Simulation summary

Compound & Space group & System & Theory & Remark & Result & experimental value \\
\hline
Nb2MoIr & P4/mmm & - & PET-MAD-S 1.6 (machine-learned potential) & - & K0 188 GPa & - \\
Sc2PdCu & Fm-3m & - & vdW-DF3-opt1 & - & electronic DOS in a window of about ±0.2 eV centered on the Fermi energy 0.735 states/eV per atom; ⟨vF⟩ 4.848 10⁵ m/s; Hill-averaged shear modulus GH 40.07 GPa; Young's modulus E in the Hill approximation 107.5 GPa; elastic stiffness coefficient c11 152.9 GPa; elastic stiffness coefficient c12 92.30 GPa & - \\
Cd5ZnSTe5 & Pmm2, No. 25 & - & Stillinger-Weber (force field) & without LO-TO splitting & highest optical phonon frequency at Γ 355 cm^-1 & - \\
Eu2H3Cl & P-3m1, No. 164 & +2.4% (0001) biaxial strain & HISS & - & atomic volume 16.9 Å^3/atom & - \\
Li3MgRe2Pd18 & I4mm, No. 107 & - & SevenNet-0 (machine-learned potential) & - & frequency of the lowest Γ-point optical mode (negative values denote imaginary frequencies) -31.47 cm^-1 & - \\
SiSe2 & P-3m1 & +1.5% biaxial strain in the (0001) plane & HSE06+D3 & - & atomic volume 22.1 Å^3/atom & unstrained SiSe2 (Ibam): volume = 28.28 Å³/atom (diffraction) \\
Ag2Cr2TiSe6 & P-31m, No. 162 & - & PBEsol & - & magnetic moment 0.54 μB per atom & - \\
Cd4ZnS4Te & Imm2, No. 44 & - & PBEsol & - & ΔEf -0.57 eV per atom & - \\
Fe3Co2Pt4Ni3 & P2/m, No. 10 & - & EAM (force field) & without LO-TO splitting & highest optical phonon frequency at Γ 266 cm^-1 & - \\
C4Cl3CoO4Ge & R3 & - & HSE06+D3 & - & atomic volume 20.4 Å^3/atom & - \\
IrTi7 & Fm-3m, No. 225 & - & rMS-RPBEl & - & ΔEf -0.11 eV per atom & - \\
KMgBiI6 & P312, No. 149 & - & r2SCANh & - & calculated band gap 3.69 eV & - \\
IrCo5 & P-62m, No. 189 & - & LDA & - & electronic DOS in a window of about ±0.2 eV centered on the Fermi energy 1.451 states/eV per atom; spin polarization around the Fermi energy 14.92 %; largest single-site spin moment (m_max) 1.448 Bohr magnetons & - \\
InGaP2 & P3m1 & -1.5% biaxial strain in the (0001) plane & vdW-DF-cx & - & directionally averaged hole effective mass (harmonic mean) 0.202 m_0 & - \\
Ti4CN3 & Cmmm & +1.6% uniaxial strain along [010] & GFN1-xTB (tight binding) & - & atomic volume 9.4 Å^3/atom & - \\
SrBi2O4 & R-3m, No. 166 & - & rev-vdW-DF2 & - & Hill-averaged shear modulus GH 10.75 GPa; Young's modulus E in the Hill approximation 30.25 GPa; elastic stiffness coefficient c11 119.3 GPa; elastic stiffness coefficient c12 95.28 GPa; elastic stiffness coefficient c13 24.20 GPa & - \\
3R β-CuCNS & R3m & - & PET-MAD-S 1.6 (machine-learned potential) & - & atomic volume 17.0 Å^3/atom & CuCNS (Pbca): volume = 16.53 Å³/atom (diffraction) \\
Rb2TeBr2Cl2I2 & C2/m, No. 12 & -4.5% uniaxial strain parallel to [010] & GLLB-SC & - & directionally averaged hole effective mass (harmonic mean) 1.644 m_0 & - \\
Hf2InN & P63/mmc, No. 194 & - & TPSS & - & electronic DOS in a window of about ±0.2 eV centered on the Fermi energy 0.359 states/eV per atom & - \\
RbHgTlCl6 & P312 & on the lattice of CsHgTlCl6 & r2SCAN & - & K0 10 GPa & - \\
BaSrPt2Ga3 & Cm, No. 8 & - & HSE06 & - & electronic DOS in a window of about ±0.2 eV centered on the Fermi energy 0.358 states/eV per atom & - \\
Sc2CF2 & R-3m, No. 166 & - & rev-vdW-DF2 & - & Hill-averaged shear modulus GH 37.36 GPa; Young's modulus E in the Hill approximation 92.27 GPa; elastic stiffness coefficient c11 248.9 GPa; elastic stiffness coefficient c12 57.14 GPa; elastic stiffness coefficient c13 13.49 GPa & - \\
NaGaSbH & P63mc, No. 186 & - & SevenNet-l3i5 (machine-learned potential) & - & elastic stiffness coefficient c44 6.83 GPa; ν_VRH 0.302; longitudinal sound velocity vl (polycrystalline) 2.940 km s⁻¹; transverse sound velocity vt of the polycrystalline aggregate 1.567 km s⁻¹; Debye temperature derived from elastic moduli 184.4 K & - \\
Bi2InGaC2O2 & P3m1, No. 156 & - & WC & doubtful & me* 0.19 m_0 & - \\